PtCd$_2$Ag$_2$ (Cm, No. 8) | r²SCAN | unit-cell edge length a 9.164 Å | b-axis length 4.161 Å | c 6.480 Å | crystallographic density D$_x$ 11.91 g/cm^3 | mean nearest-neighbor separation 2.851 Å | cell angle beta (conventional cell) 134.1 °
C$_{17}$H$_{22}$B$_{10}$ (P$\bar{1}$, No. 2), at 0.5 GPa | HSE06+D3 | unit-cell edge length a 6.690 Å | b-axis length 11.58 Å | c 12.46 Å | crystallographic density D$_x$ 1.286 g/cm^3 | mean nearest-neighbor separation 1.164 Å | shortest B–neighbor distance in the first coordination shell 1.175 Å; vs observed: C17H22B10 (P-1): a = 6.971, b = 11.76, c = 12.98 Å (single crystal, 293 K, single-crystal X-ray diffraction, on the paper's own axes)
C24H16F4I2N2 (P-1) | rVV10 | unit-cell edge length a 6.199 Å | b-axis length 9.128 Å | c 10.80 Å | crystallographic density D$_x$ 2.042 g/cm^3 | mean nearest-neighbor separation 1.244 Å | shortest C–neighbor distance in the first coordination shell 1.087 Å; vs observed: a = 6.899, b = 9.007, c = 10.535 Å (single crystal, 173 K, single-crystal X-ray diffraction, on the paper's own axes)
C$_6$H$_5$I$_2$N (P2$_1$2$_1$2$_1$, No. 19), -1% biaxial strain in the (010) plane | r²SCAN+D3(BJ) | unit-cell edge length a 4.345 Å | b-axis length 10.96 Å | c 16.76 Å | crystallographic density D$_x$ 2.870 g/cm^3 | mean nearest-neighbor separation 1.279 Å | shortest H–neighbor distance in the first coordination shell 1.012 Å; vs observed: C6H5I2N (P212121): a = 4.387, b = 10.963, c = 16.978 Å (200 K, diffraction, on the paper's own axes)
Ti$_2$MnF$_9$ (P$\bar{3}$m1, No. 164) | GGA-PBEsol | unit-cell edge length a 5.539 Å | c 6.867 Å | crystallographic density D$_x$ 2.927 g/cm^3 | mean nearest-neighbor separation 1.910 Å
TiWMn4 (F-43m) | r²SCAN | unit-cell edge length a 6.649 Å | crystallographic density D$_x$ 10.20 g/cm^3 | mean nearest-neighbor separation 2.473 Å
Co$_3$RuNi$_4$Si$_4$ (P$\bar{1}$, No. 2) | r²SCAN | unit-cell edge length a 6.282 Å | b-axis length 6.284 Å | c 7.871 Å | crystallographic density D$_x$ 7.946 g/cm^3 | mean nearest-neighbor separation 2.283 Å | shortest Si–neighbor distance in the first coordination shell 2.241 Å
Sc3GeN2 (P63/mmc) | r²SCAN | unit-cell edge length a 3.227 Å | c 18.72 Å | crystallographic density D$_x$ 4.633 g/cm^3 | mean nearest-neighbor separation 2.324 Å | shortest Ge–neighbor distance in the first coordination shell 2.869 Å | largest Ge–ligand distance in the first coordination shell 3.227 Å
ZnTe (P6422), at 8 GPa | HSE | unit-cell edge length a 4.132 Å | c 9.424 Å | crystallographic density D$_x$ 6.899 g/cm^3 | mean nearest-neighbor separation 2.595 Å | shortest Zn–neighbor distance in the first coordination shell 2.595 Å | largest Zn–ligand distance in the first coordination shell 2.595 Å; vs observed: ZnTe (cubic, F-43m) at ambient pressure: density 5.636 g/cm³ (single crystal, 298 K)
Nb2Mo5 (I4/mmm) | r²SCAN | unit-cell edge length a 3.186 Å | c 22.40 Å | crystallographic density D$_x$ 9.721 g/cm^3 | mean nearest-neighbor separation 2.744 Å | shortest Nb–neighbor distance in the first coordination shell 2.775 Å | largest Nb–ligand distance in the first coordination shell 2.797 Å
WS$_2$ (P$\bar{6}$m2, No. 187) | HSE06+D3 | unit-cell edge length a 3.143 Å | c 19.39 Å | crystallographic density D$_x$ 7.444 g/cm^3 | mean nearest-neighbor separation 2.391 Å | shortest W–neighbor distance in the first coordination shell 2.391 Å | largest W–ligand distance in the first coordination shell 2.391 Å; vs observed: WS2 (molybdenite, P63/mmc): density 7.7325 g/cm³ (299 K, X-ray diffraction)
C$_6$H$_6$N$_4$O$_2$ (P$\bar{1}$, No. 2), at 2 GPa | HSE06+D3 | unit-cell edge length a 4.909 Å | b-axis length 6.882 Å | c 9.681 Å | crystallographic density D$_x$ 1.816 g/cm^3 | mean nearest-neighbor separation 1.150 Å | shortest N–neighbor distance in the first coordination shell 1.011 Å; vs observed: C6H6N4O2 (P-1): a = 5.025, b = 7.098, c = 10.12 Å (single crystal, 153 K, single-crystal diffraction, on the paper's own axes)
LiCaLuF$_6$ (P3, No. 143) | r²SCAN | unit-cell edge length a 5.709 Å | c 3.556 Å | crystallographic density D$_x$ 5.559 g/cm^3 | mean nearest-neighbor separation 2.166 Å | shortest Li–neighbor distance in the first coordination shell 2.098 Å | largest Li–ligand distance in the first coordination shell 2.191 Å
La4SiSbTe2 (Imma, orthorhombic) | r²SCAN | unit-cell edge length a 9.126 Å | b-axis length 12.92 Å | c 9.124 Å | crystallographic density D$_x$ 5.930 g/cm^3 | mean nearest-neighbor separation 3.209 Å
SnGe$_4$C (Cm, No. 8), -1% uniaxial strain along [001] | r²SCAN | unit-cell edge length a 12.83 Å | b-axis length 3.835 Å | c 5.439 Å | crystallographic density D$_x$ 5.750 g/cm^3 | mean nearest-neighbor separation 2.205 Å | shortest C–neighbor distance in the first coordination shell 1.989 Å
Hf$_3$Ge$_2$ (P4/mbm, No. 127), at 7.5 GPa | r²SCAN | unit-cell edge length a 7.025 Å | c 3.619 Å | crystallographic density D$_x$ 12.66 g/cm^3 | mean nearest-neighbor separation 2.656 Å | shortest Ge–neighbor distance in the first coordination shell 2.581 Å | largest Ge–ligand distance in the first coordination shell 2.796 Å; vs observed: Hf3Ge2 (U3Si2 type, P4/mbm) at ambient pressure: a = 7.06, c = 3.72 Å
Ti$_3$Co$_3$Ge$_2$Si (P$\bar{6}$2m, No. 189) | GGA-PBEsol | unit-cell edge length a 6.078 Å | c 3.658 Å | crystallographic density D$_x$ 7.006 g/cm^3 | mean nearest-neighbor separation 2.420 Å | shortest Co–neighbor distance in the first coordination shell 2.327 Å | largest Co–ligand distance in the first coordination shell 2.893 Å
KLi3Ta4O12 (Im-3) | GGA-PBEsol | unit-cell edge length a 7.609 Å | crystallographic density D$_x$ 7.355 g/cm^3 | mean nearest-neighbor separation 2.043 Å
C6H10Cl4N4Pt (P-1) | r²SCAN+D3(BJ) | unit-cell edge length a 7.010 Å | b-axis length 7.055 Å | c 7.210 Å | crystallographic density D$_x$ 2.568 g/cm^3 | mean nearest-neighbor separation 1.278 Å; vs observed: a = 7.022 Å (293 K, powder X-ray diffraction, on the paper's own axes)
ZrMo$_2$O$_8$ (C2/m, No. 12), +1.6% uniaxial strain along [001] | r²SCAN+D3(BJ) | unit-cell edge length a 9.787 Å | b-axis length 6.002 Å | c 5.532 Å | crystallographic density D$_x$ 4.214 g/cm^3 | mean nearest-neighbor separation 1.790 Å | shortest O–neighbor distance in the first coordination shell 1.717 Å; vs observed: unstrained ZrMo2O8 (phase not stated): density 3.9 g/cm³
ordered Zr$_{0.5}$Ti$_{0.5}$Co (Fm$\bar{3}$m, No. 225) | r²SCAN | unit-cell edge length a 6.211 Å | crystallographic density D$_x$ 7.124 g/cm^3 | mean nearest-neighbor separation 2.689 Å | shortest Zr–neighbor distance in the first coordination shell 2.689 Å | largest Zr–ligand distance in the first coordination shell 2.689 Å
GeSb2Te4, sheet | GGA-PBEsol | unit-cell edge length a 4.181 Å | mean nearest-neighbor separation 2.944 Å | vertical height h between the lowest and highest atoms 10.91 Å | shortest Ge–neighbor distance in the first coordination shell 2.793 Å | largest Ge–ligand distance in the first coordination shell 2.793 Å
C$_2$H$_{10}$BN (P2$_1$/c, No. 14), at 3 GPa | HSE06+D3 | unit-cell edge length a 6.554 Å | b-axis length 5.340 Å | c 11.12 Å | crystallographic density D$_x$ 1.036 g/cm^3 | mean nearest-neighbor separation 1.112 Å | shortest C–neighbor distance in the first coordination shell 1.083 Å; vs observed: C2H10BN (P21/c): a = 7.045, b = 5.837, c = 12.233 Å (single crystal, 150 K, single-crystal X-ray diffraction, on the paper's own axes)
SnAg2BeSe4 (I-42m, No. 121), ε_biax = -1% in the (001) plane | r²SCAN | unit-cell edge length a 5.499 Å | c 12.83 Å | crystallographic density D$_x$ 5.644 g/cm^3 | mean nearest-neighbor separation 2.394 Å | shortest Sn–neighbor distance in the first coordination shell 2.568 Å | largest Sn–ligand distance in the first coordination shell 2.568 Å
Bi3Se2S2 (C2/m) | r²SCAN | unit-cell edge length a 15.14 Å | b-axis length 4.439 Å | c 6.959 Å | crystallographic density D$_x$ 6.701 g/cm^3 | mean nearest-neighbor separation 2.857 Å | cell angle beta (conventional cell) 115.9 °
AgNCO (Cmcm) | r²SCAN+D3(BJ) | unit-cell edge length a 3.610 Å | b-axis length 10.96 Å | c 5.842 Å | crystallographic density D$_x$ 4.306 g/cm^3 | mean nearest-neighbor separation 1.437 Å | shortest O–neighbor distance in the first coordination shell 1.241 Å; vs observed: a = 3.88, b = 10.752, c = 5.804 Å (crystal structure redetermination, on the paper's own axes), density 4.107 g/cm³ (orthorhombic, single crystal, X-ray density, X-ray diffraction)
SrTa$_4$O$_{11}$ (P6$_3$22, No. 182), -1% uniaxial strain along [1-100] | r²SCAN | unit-cell edge length a 6.243 Å | c 12.38 Å | crystallographic density D$_x$ 7.774 g/cm^3 | mean nearest-neighbor separation 2.011 Å | shortest Sr–neighbor distance in the first coordination shell 2.525 Å | largest Sr–ligand distance in the first coordination shell 2.672 Å; vs observed: unstrained SrTa4O11 (P6322): a = 6.254, c = 12.332 Å (295 K, diffraction)
ScHf$_2$Fe$_9$ (R$\bar{3}$m, No. 166) | r²SCAN | unit-cell edge length a 4.948 Å | c 23.79 Å | crystallographic density D$_x$ 8.935 g/cm^3 | mean nearest-neighbor separation 2.541 Å
anti-CdCl2-type Cs2O (R-3m) | r²SCAN | unit-cell edge length a 4.206 Å | c 20.17 Å | crystallographic density D$_x$ 4.543 g/cm^3 | mean nearest-neighbor separation 2.861 Å | smallest separation between any cesium atom and another atom 2.861 Å; vs observed: a = 4.256, c = 18.99 Å (anti-CdCl2 type, single crystal, single-crystal X-ray diffraction), density 4.65 g/cm³
V$_5$B$_6$ (Cmmm, No. 65), +1.2% biaxial strain in the (001) plane | r²SCAN | unit-cell edge length a 3.002 Å | b-axis length 21.40 Å | c 3.014 Å | crystallographic density D$_x$ 5.479 g/cm^3 | mean nearest-neighbor separation 1.988 Å | shortest V–neighbor distance in the first coordination shell 2.218 Å; vs observed: V5B6 (Cmmm): a = 2.974 Å (quoted experiment, on the paper's own axes)
ordered InGaS$_{0.5}$Se$_{2.5}$ (P$\bar{3}$m1, No. 164) | r²SCAN+D3(BJ) | unit-cell edge length a 3.800 Å | c 18.77 Å | crystallographic density D$_x$ 5.632 g/cm^3 | mean nearest-neighbor separation 2.605 Å
NaClF (I4/mmm) | HSE | unit-cell edge length a 3.370 Å | c 18.82 Å | crystallographic density D$_x$ 2.406 g/cm^3 | mean nearest-neighbor separation 2.190 Å | shortest Na–neighbor distance in the first coordination shell 2.291 Å | largest Na–ligand distance in the first coordination shell 2.384 Å